Calculated properties

Task: estimate the revPBE result for ordered Ba0.9Sr0.1TiO3 (#75).
Answer: electronic permittivity 5.53

Q: What does PBE+D3 give for yttrium gallium garnet (Ga5O12Y3)?
A: The electronic permittivity is 4.16.
In experiments on it, the electronic permittivity is 3.72 (garnet).

Q: What does r²SCANh give for LiGaO2 (Pna21)?
A: The electronic permittivity is 3.01.
Experimentally, LiGaO2 (Pna21) has an electronic permittivity of 3.02 (along c, by spectroscopic ellipsometry).

Q: What does DFT (r2SCAN) give for beryllonite (NaBePO4) (P21/c) (on the r2SCAN+rVV10 structure)?
A: The electronic permittivity is 2.45.

Q: What does RPBE give for rock-salt IRb?
A: The electronic permittivity is 2.51.
Experimentally, it has an electronic permittivity of 2.6 (square of refractive index).

Task: estimate the r²SCAN with independent particles and HSE06's gap result for zinc-blende AlAs (geometry: r2SCAN).
Answer: electronic permittivity 8.08
Experiment gives it an electronic permittivity of 8.5.

Task: estimate the DFT (PBEsol) result for α′-NaO5V2 (structure optimized with r2SCAN+U) (remark: on the structure from r²SCAN+U).
Answer: electronic permittivity 7.74
In experiments on NaO5V2 (Pmmn), the electronic permittivity is 3.9 (single crystal, along c, 300 K, oscillator fit to infrared reflectivity).

Q: What does DFT (PBE) give for rock-salt ILi?
A: The electronic permittivity is 4.12.
When ILi (Fm-3m) is measured, the electronic permittivity is 3.8.

Task: estimate the DFT (r2SCAN) result for BaLa2O5Zn (#140).
Answer: electronic permittivity 4.45

Q: What does DFT (PBE) give for GeLi2O3 (#36)?
A: The electronic permittivity is 3.03.

Task: estimate the DFT (PBEsol) result for NdO4P (#14).
Answer: electronic permittivity 3.58

Task: estimate the B3LYP result for B1 CaS.
Answer: electronic permittivity 4.35